Computed values

* Ge2SSe, atomically thin sheet: SevenNet-l3i5 (machine-learned potential) softest optical mode frequency at q = 0 (negative if unstable) 63.93 cm-1
* tetragonal Li3Zn (I4/mmm, No. 139): GGA-PBEsol softest optical mode frequency at q = 0 (negative if unstable) 171.1 cm-1
* trigonal Mg2ZnO3 (P-3m1, No. 164): PET-OMAD-S (machine-learned potential) softest optical mode frequency at q = 0 (negative if unstable) 147.3 cm-1
* Ge7Sn (P3m1): PET-OMat-S (machine-learned potential) softest optical mode frequency at q = 0 (negative if unstable) 37.45 cm-1
* tetragonal RbNbO3 (P4mm, No. 99), on the lattice of KNbO3: PET-MAD-S 1.6 (machine-learned potential) softest optical mode frequency at q = 0 (negative if unstable) -109.0 cm-1
* antifluorite Mg2Si, on the lattice of Mg2Ge: TPSS softest optical mode frequency at q = 0 (negative if unstable) 252.7 cm-1
* tetragonal Ru2IrCuAl2 (P4/mmm, No. 123): SevenNet-0 (machine-learned potential) softest optical mode frequency at q = 0 (negative if unstable) 69.56 cm-1
* WMoS2Te2 (P-6m2), at 4 GPa: MACE-MPA-0+D3(BJ) (machine-learned potential) softest optical mode frequency at q = 0 (negative if unstable) 28.85 cm-1
* cubic Ir3Pb (Pm-3m, No. 221): r2SCAN meta-GGA softest optical mode frequency at q = 0 (negative if unstable) 60.56 cm-1
* hexagonal HfAl (P-6m2, No. 187), on the lattice of TiAl: r2SCAN meta-GGA softest optical mode frequency at q = 0 (negative if unstable) 188.2 cm-1
* Cu2In2S3Se (C2), -0.5% uniaxial strain along [010]: PET-OMAD-S+D3(BJ) (machine-learned potential) softest optical mode frequency at q = 0 (negative if unstable) 57.77 cm-1
* Hg4TeSe2S (P-42m): PW91 softest optical mode frequency at q = 0 (negative if unstable) 14.23 cm-1
* tetragonal Co8BN (P-42m, No. 111): PET-OMat-S (machine-learned potential) softest optical mode frequency at q = 0 (negative if unstable) -121.0 cm-1
* 1T-SnS2, +1% biaxial strain in the (0001) plane, other dimensions held: MACE-MPA-0+D3(BJ) (machine-learned potential) softest optical mode frequency at q = 0 (negative if unstable) 198.6 cm-1
* Sn2Ge2Se3Te (Pmmm): PET-OMat-S (machine-learned potential) softest optical mode frequency at q = 0 (negative if unstable) -122.7 cm-1
* cubic AsTe (Fm-3m, No. 225), +1.6% uniaxial strain along [111]: GGA-PBE softest optical mode frequency at q = 0 (negative if unstable) 133.3 cm-1
* trigonal Ga2AlAs3 (P3m1, No. 156): PET-OMAD-S+D3(BJ) (machine-learned potential) softest optical mode frequency at q = 0 (negative if unstable) 50.45 cm-1
* CoCu2 (P-3m1), on the lattice of PtCu2: GGA-PBE softest optical mode frequency at q = 0 (negative if unstable) 89.77 cm-1
* tetragonal NaZnSb (P4/nmm, No. 129): PET-OMat-S (machine-learned potential) softest optical mode frequency at q = 0 (negative if unstable) 28.21 cm-1
* cubic LiCoSc2 (Fm-3m, No. 225), on the lattice of LiRhSc2: SevenNet-0 (machine-learned potential) softest optical mode frequency at q = 0 (negative if unstable) 57.38 cm-1
* Si (Ia-3), +1% biaxial strain in the (001) plane: EDIP (force field) softest optical mode frequency at q = 0 (negative if unstable) 74.14 cm-1
* monoclinic CoNi3Ge2Si2 (Pm, No. 6): PET-OMat-S (machine-learned potential) softest optical mode frequency at q = 0 (negative if unstable) 125.4 cm-1
* rhombohedral Be3HgS2Te2 (R3m, No. 160): MACE-MPA-0 (machine-learned potential) softest optical mode frequency at q = 0 (negative if unstable) 34.04 cm-1
* Y2GaAl2N5 (R3m): PET-OMAD-S (machine-learned potential) softest optical mode frequency at q = 0 (negative if unstable) 37.93 cm-1
* elpasolite K2NaAlF6: r2SCAN meta-GGA softest optical mode frequency at q = 0 (negative if unstable) 63.88 cm-1, direction-averaged optical dielectric constant 1.946, zero-frequency electronic refractive index (directional average) 1.395, n_e − n_o 0.000; vs observed: refractive index = 1.376 (at 589 nm)
* half-Heusler ScAuSn (F-43m), +1.5% uniaxial strain along [001]: r2SCAN meta-GGA softest optical mode frequency at q = 0 (negative if unstable) 148.0 cm-1
* wurtzite HgTe, +1.5% biaxial strain in the (11-20) plane: Stillinger-Weber (force field) softest optical mode frequency at q = 0 (negative if unstable) 37.56 cm-1
* trigonal TiSiO4 (P-3m1, No. 164): rigid-ion Morse (force field) softest optical mode frequency at q = 0 (negative if unstable) -173.9 cm-1
* cubic PbMoO3: PET-OMat-S (machine-learned potential) softest optical mode frequency at q = 0 (negative if unstable) -81.29 cm-1
* tetragonal Sr2RuPbO6 (I4/m, No. 87): MACE-MPA-0 (machine-learned potential) softest optical mode frequency at q = 0 (negative if unstable) -110.5 cm-1
* Ti2HfCN2 (I4mm): PET-MAD-S 1.6 (machine-learned potential) softest optical mode frequency at q = 0 (negative if unstable) 142.6 cm-1
* γ′-Ni3Al (Pm-3m): PET-OMat-S (machine-learned potential) softest optical mode frequency at q = 0 (negative if unstable) 205.3 cm-1